Benchmark for Cs2SnP2Se6 (P21/c)

Volume: calculated: r2SCAN 34.67 Å³/atom; PBE0 35.59 Å³/atom; LDA 30.32 Å³/atom; vdW-DF3-opt2 32.29 Å³/atom; PBE 36.06 Å³/atom; AM05 34.91 Å³/atom; BEEF-vdW 36.64 Å³/atom; PBE+D3 32.52 Å³/atom; r2SCAN+D4 33.6 Å³/atom; rVV10 33.23 Å³/atom; r2SCAN+D3 33.15 Å³/atom; HSE06 35.39 Å³/atom; PBEsol 32.37 Å³/atom; r2SCAN0 34.57 Å³/atom | lab: 32.97 Å³/atom (293 K, diffraction)
Band gap: calculated: r2SCAN+D3 2.24 eV; r2SCAN+D4 2.25 eV; PBE0 3.52 eV; PBE 1.78 eV; r2SCAN 2.26 eV; LDA 1.74 eV; mTASK, on the r2SCAN+rVV10 structure 3.11 eV; r2SCAN, corrected for spin-orbit coupling 2.25 eV; SCAN 2.28 eV; HSE06 with spin-orbit coupling, on the r2SCAN+rVV10 structure 2.69 eV; DD-r2SCANH with r2SCAN's spin-orbit coupling, on the r2SCAN+rVV10 structure 3.27 eV; PBEsol 1.69 eV; an optimally tuned hybrid with r2SCAN's spin-orbit coupling, on the r2SCAN+rVV10 structure 3.32 eV; vdW-DF3-opt2 1.58 eV | lab: 2.06 eV (monoclinic)